Simulation summary

| formula | space group | system | functional | remark | result | expt. |
|---|---|---|---|---|---|---|
| Hf2PtNiSn2 | R3m | -0.75% biaxial strain in the (0001) plane | MACE-MPA-0 (machine-learned potential) | - | volume 20.1 Å³ per atom | - |
| CsNaH2O2 | Pm | - | PBEsol | doubtful | hole mass (harmonic mean over directions) 1.775 m_e | - |
| 4H-ZnS | P63mc | -1.5% biaxial strain in the (0001) plane | PET-MAD-S 1.6+D3(BJ) (machine-learned potential) | - | volume 18.9 Å³ per atom | unstrained ZnS (4-layer polytype, P63mc): volume 19.81 Å³/atom (diffraction) |
| barium ferroniobate (Ba<sub>2</sub>FeNbO<sub>6</sub>) | P4/mmm, tetragonal | - | MACE-MPA-0 (machine-learned potential) | not the ground state | volume 14.0 Å³ per atom | - |
| wurtzite beryllium telluride | - | +0.75% biaxial strain parallel to (0001) | HSEsol | - | theoretical band gap 2.88 eV | unstrained BeTe (zinc blende, F-43m): band gap 2.8 eV (300 K, indirect, optical reflection) |
| VHfTi<sub>2</sub>Si<sub>8</sub> | C222, orthorhombic | - | rev-vdW-DF2 | - | density of states within about 0.4 eV of the Fermi level 0.310 states/eV per atom | - |
| MnGa4 | Im-3m | +2.4% biaxial strain in the (001) plane | PET-OMat-S (machine-learned potential) | - | volume 18.2 Å³ per atom | - |
| Sn<sub>4</sub>ZrHfS<sub>12</sub> | - | isolated sheet, uniaxial Δa/a<sub>0</sub> = +2%, with a the shortest lattice vector | PBE0@PBE | - | ionization energy 7.77 eV | - |
| Ga<sub>4</sub>Na<sub>9</sub> | Cmcm, orthorhombic | - | MACE-MPA-0 (machine-learned potential) | - | volume 26.6 Å³ per atom | - |
| NiPt<sub>3</sub>Si<sub>4</sub> | Pm, monoclinic | +2% biaxial strain parallel to (001) | PBE | - | volume 14.9 Å³ per atom | - |
| MgZnO2 | P3m1 | +2% biaxial strain in the (0001) plane, other dimensions held | PBEsol | - | theoretical band gap 1.33 eV | MgZnO2 (alloy, P63mc): band gap 4.5 eV (film) |
| AlInO<sub>3</sub> | R32, rhombohedral | - | HSE06@PBE | - | theoretical smallest direct gap 4.732 eV | - |